r²SCAN predicts that the gamma-SrRh2As2 (001) surface (Sr termination above As) has an electron work function of 2.94 eV.
r²SCAN gives the orthorhombic BaBi2O5 (021) surface [Cmcm] (O termination above O and Bi) an electron work function of 5.04 eV.
HSE predicts that the Ge–Sn complex (Ge_In–Sn_In) in bixbyite In2O3 [Ia-3] has a net magnetic moment of the defect with charge +2 of 0 Bohr magnetons.
r²SCAN predicts that the orthorhombic NbCoSi (100) surface [Pnma] (Co termination above Si) has an electron work function of 4.81 eV.
r2SCAN+rVV10 with HSE06 band edges gives a substitutional Li impurity at the Mg site (Li_Mg) in monoclinic Mg2HgSe3 [Cc] (4a site at x = 0.0, y = 0.25, z = 0.5, growth conditions giving the lowest defect formation energy) a defect formation energy ΔHD,q (q = +1, EF = EV) of 0.86 eV, a defect formation energy ΔHD,q (q = 0, EF = EV) of 0.98 eV and a defect formation energy ΔHD,q (q = -1, EF = EV) of 1.47 eV.
r²SCAN predicts that the Ni_Pd–Pd_Ni double antisite in monoclinic NiPdSi2 [P2_1/m] (charge: 0) has a formation energy of a pair of neighbouring anti-site defects of 0.25 eV.
r2SCAN with HSE06 band edges predicts that a substitutional Sb impurity at the Te site (Sb_Te) in monoclinic Ca3TeO6 [P2_1/c] (remark: further charges may be stable) has a PL FWHM (300 K, electron capture, initial charge 0) of 0.68 eV.
r2SCAN+rVV10 with HSE06 band edges predicts that a S monovacancy (V_S) in trigonal WSeS [P-3m1] has an ε(1−/0) − Ev of 1.17 eV and an Ec − ε(1−/0) of 0.22 eV.
r²SCAN gives the O–vacancy complex (O_N–V_B) in zinc-blende BN a pair binding energy (O_N^• + V_B^× ⇌ (O_N-V_B)^•, > 0 is attractive) of 1.19 eV, a pair binding energy (O_N^• + V_B′ ⇌ (O_N-V_B)^×, > 0 is attractive) of 2.77 eV and a pair binding energy (O_N^• + V_B′′ ⇌ (O_N-V_B)′, > 0 is attractive) of 3.44 eV.
r²SCAN gives orthorhombic PtSn4 [Ccce] a calculated energy band gap of 0.00 eV. When it is measured, the band gap is 0 eV (orthorhombic PtSn4 type, metallic, no gap).
r2SCAN with HSE06 band edges predicts that a substitutional Zr impurity at the La site (Zr_La) in double perovskite La2MgTiO6 (remark: further charges may be stable) has an unpaired-spin count for q = +1 of 0.00 and an unpaired-spin count for q = 0 of 1.
r²SCAN predicts that the (100) surface of CoZr2S4 [Cm] (ending in Co over Co and 4 S, from the bulk band edges) has an electron affinity (EA) of 4.32 eV.